{"formula": "ZnIn4Ga", "sg": "I422", "xc": "r2SCAN meta-GGA", "magnitude of the In quadrupole coupling constant [MHz]": 26.5, "highest In NQR frequency [MHz]": 4.23, "EFG Vzz (Ga) [×10²¹ V/m²]": -0.82, "EFG asymmetry parameter η at the Ga site": 0.00, "magnitude of the Ga quadrupole coupling constant [MHz]": 3.39, "highest Ga NQR frequency [MHz]": 1.69}
{"formula": "C8H19ClGaN", "sg": "P-1", "xc": "r2SCAN+rVV10", "hole effective mass along a direction 11° from [011̄] [m_e]": 1.1, "hole effective mass along a direction 12° from [011] [m_e]": 3.7}
{"formula": "RbMnCrSe₃", "sg": "P2₁/m, No. 11", "xc": "HSE06 hybrid DFT", "calculated energy gap [eV]": 1.91}
{"formula": "ZrRu₆Al₅", "sg": "Immm, No. 71", "xc": "r2SCAN meta-GGA", "remark": "metallic, and in good metals electrons carry most of the heat", "ratio of bulk modulus to shear modulus": 2.06, "longitudinal sound velocity vL [km/s]": 6.53, "shear-wave speed cs [km/s]": 3.54, "average sound speed v_avg [km/s]": 3.96, "characteristic Debye temperature Θ [K]": 489, "minimum phonon thermal conductivity [W/m-K]": 1.3}
{"formula": "Y₂Cu₄GeSi₃", "sg": "P4̄m2, No. 115", "xc": "r2SCAN meta-GGA", "average Y Bader charge [e]": 1.73, "average Cu Bader charge [e]": -0.48, "average Ge Bader charge [e]": -0.32, "average Si Bader charge [e]": -0.41}
{"formula": "NiCuSb2", "sg": "P-3m1", "xc": "r2SCAN meta-GGA", "shear modulus G [GPa]": 43.1, "Young's modulus [GPa]": 113, "Poisson's ratio (μ)": 0.31, "ρ [g/cm^3]": 8.31, "bulk modulus B [GPa]": 102, "universal anisotropy factor AU": 0.11}
{"formula": "SrPdZn₂Si", "sg": "Imm2, No. 44", "xc": "r2SCAN meta-GGA", "C_abs/V of a small sphere in water (400–700 nm) [μm²/μm³]": 23, "C_abs/V of a small sphere in water (700–1350 nm) [μm²/μm³]": 5.7}
{"formula": "BaAgIn₂Sn", "sg": "Imm2, No. 44", "xc": "r2SCAN meta-GGA", "C_abs/V of a small sphere in water (400–700 nm) [μm²/μm³]": 14, "C_abs/V of a small sphere in water (700–1350 nm) [μm²/μm³]": 6.1}
{"formula": "C₆H₆N₄S₂", "sg": "P2₁/c, No. 14", "xc": "r2SCAN+rVV10", "heat of formation [eV per atom]": -0.02}
{"formula": "Mg2Co3Zn", "sg": "R-3m", "xc": "r2SCAN meta-GGA", "atomic volume [A^3/atom]": 13.8}
{"formula": "PuAu2Zn3", "sg": "P6/mmm", "xc": "r2SCAN meta-GGA", "DOS at the Fermi level [per eV per atom]": 1.04}
{"formula": "NiCl₆F₂", "sg": "C2/m, No. 12", "xc": "r2SCAN+U+rVV10", "Ni atomic magnetic moment μ(Ni) [μ_B]": 1.58}
{"formula": "Ba₂Pd₅As₄", "sg": "Fmmm, No. 69", "xc": "r2SCAN meta-GGA", "occupation n_5p per Ba atom": 6.0, "barium 5p band centre (filled states only, Fermi level at zero) [eV]": -13.90, "occupation n_4d per Pd atom": 9.3, "palladium 4d band centre (filled states only, Fermi level at zero) [eV]": -3.22, "occupation n_4s per As atom": 1.7, "arsenic 4s band centre (filled states only, Fermi level at zero) [eV]": -11.42}
{"formula": "Ca₂MnAu₄Ga₃", "sg": "P4̄m2, No. 115", "xc": "r2SCAN meta-GGA", "heat of formation [eV per atom]": -0.56}
{"formula": "Li₂MnV(P₂O₇)₂", "sg": "P1, No. 1", "xc": "r2SCAN+U", "conduction-band effective mass at 5° from [111̄] [m_e]": 19, "me* (31° from a*) [m_e]": 32}
{"formula": "MgCrVS₄", "sg": "Imma, No. 74", "xc": "r2SCAN meta-GGA", "mean Bader atomic volume of magnesium [Å³]": 6.4, "mean Bader atomic volume of chromium [Å³]": 9.8, "mean Bader atomic volume of vanadium [Å³]": 9.9, "mean Bader atomic volume of sulfur [Å³]": 26.8}
{"formula": "MnAgZn₆", "sg": "P4/mmm, No. 123", "xc": "r2SCAN meta-GGA", "Re εr at 633 nm wavelength": -14, "ε″(633 nm)": 23}
{"formula": "Rb2Ce2PaSe6", "sg": "C2/m", "xc": "r2SCAN+rVV10", "E_hull [meV/atom]": 24, "E_coh [eV per atom]": 4.94, "ρ [g/cm^3]": 4.97, "heat of formation with spin-orbit effects included [eV per atom]": -1.896}
{"formula": "C₃H₄N₂O₂", "sg": "C2/c, No. 15", "xc": "r2SCAN+rVV10", "atomic volume [A^3/atom]": 8.4, "measured": "volume 9.05 Å³/atom (190 K, diffraction)"}
{"formula": "La₂Ni₂I", "sg": "P6̄m2, No. 187", "xc": "r2SCAN+rVV10", "La 5d PDOS at EF (states/eV/La atom)": 0.94, "La 4f PDOS at EF (states/eV/La atom)": 0.073, "Ni 3d PDOS at EF (states/eV/Ni atom)": 0.80, "I 5p PDOS at EF (states/eV/I atom)": 0.049}
{"formula": "Sc₂WB₆", "sg": "P6/mmm, No. 191", "xc": "r2SCAN meta-GGA", "Re εr at 633 nm wavelength": 0.18, "ε″(633 nm)": 21}
{"formula": "Mn₃ZnC", "sg": "Pm3̄m, No. 221", "xc": "r2SCAN meta-GGA", "spectral reflectance R(λ) at 450 nm [%]": 52, "spectral reflectance R(λ) at 550 nm [%]": 47, "spectral reflectance R(λ) at 633 nm [%]": 46, "spectral reflectance R(λ) at 650 nm [%]": 46}
{"formula": "YCrIrO₆", "sg": "P3̄1c, No. 163", "xc": "r2SCAN+U", "occupation n_4d per Y atom": 1.0, "yttrium 4d band centre (filled states only, valence band top at zero) [eV]": -3.97, "occupation n_3d per Cr atom": 4.0, "chromium 3d band centre (filled states only, valence band top at zero) [eV]": -2.47, "occupation n_5d per Ir atom": 6.1, "iridium 5d band centre (filled states only, valence band top at zero) [eV]": -4.90}
{"formula": "C₇H₉CoNO₇", "sg": "P1̄, No. 2", "xc": "r2SCAN+U+rVV10", "ratio of bulk modulus to shear modulus": 2.03, "longitudinal sound velocity vL [km/s]": 5.56, "shear-wave speed cs [km/s]": 3.03, "average sound speed v_avg [km/s]": 3.38, "characteristic Debye temperature Θ [K]": 490, "minimum phonon thermal conductivity [W/m-K]": 1.5}
{"formula": "SrRhSi₂", "sg": "R3̄m, No. 166", "xc": "r2SCAN meta-GGA", "DOS at the Fermi level [per eV per atom]": 0.61}
{"formula": "WNi₁₂Ge₃", "sg": "P4/mmm, No. 123", "xc": "r2SCAN meta-GGA", "average W Bader charge [e]": 0.85, "average Ni Bader charge [e]": -0.11, "average Ge Bader charge [e]": 0.18}
{"formula": "YSc₂In", "sg": "I4̄m2, No. 119", "xc": "r2SCAN meta-GGA", "unscreened Drude plasma frequency ħω_p [eV]": 2.13, "lowest principal unscreened plasma frequency [eV]": 1.96, "first (lowest) plasmon energy [eV]": 12.77, "Q_LSP (−ε′/ε″) at 633 nm": 0.18, "fraction of incident sunlight absorbed by an opaque specimen [%]": 45, "luminous transmittance of a 10 nm thick film [%]": 29}
{"formula": "Sr₃La₂N₄", "sg": "C2/m, No. 12", "xc": "r2SCAN meta-GGA", "unscreened plasma frequency [eV]": 0.39, "square root of the mean-square Fermi velocity [×10⁵ m/s]": 1.34, "λ × ρ0 [×10⁻¹⁶ Ω m²]": 491, "ωp,min [eV]": 0.25, "maximum plasma frequency [eV]": 0.53, "resistivity × MFP along the best axis [×10⁻¹⁶ Ω m²]": 282}
{"formula": "La₈Ag₂Au", "sg": "C2/m, No. 12", "xc": "r2SCAN meta-GGA", "occupation n_5d per Au atom": 9.5, "gold 5d band centre (filled states only, Fermi level at zero) [eV]": -4.96}
{"formula": "Ba₃Mg₄Au₄", "sg": "I4̄3m, No. 217", "xc": "r2SCAN meta-GGA", "EFG Vzz (Ba) [×10²¹ V/m²]": -9.29, "EFG asymmetry parameter η at the Ba site": 0.00, "magnitude of the Ba quadrupole coupling constant [MHz]": 53.0, "highest Ba NQR frequency [MHz]": 26.5, "EFG Vzz (Mg) [×10²¹ V/m²]": -0.71, "EFG asymmetry parameter η at the Mg site": 0.00}
{"formula": "C12H8Cl5NO", "sg": "P-1", "xc": "r2SCAN+rVV10", "mean Bader atomic volume of carbon [Å³]": 9.4, "mean Bader atomic volume of hydrogen [Å³]": 5.7, "mean Bader atomic volume of oxygen [Å³]": 17.0, "mean Bader atomic volume of nitrogen [Å³]": 13.9, "mean Bader atomic volume of chlorine [Å³]": 27.9}
{"formula": "Ca₃Ni₈Zn", "sg": "R3m, No. 160", "xc": "r2SCAN meta-GGA", "heat of formation [eV per atom]": -0.11}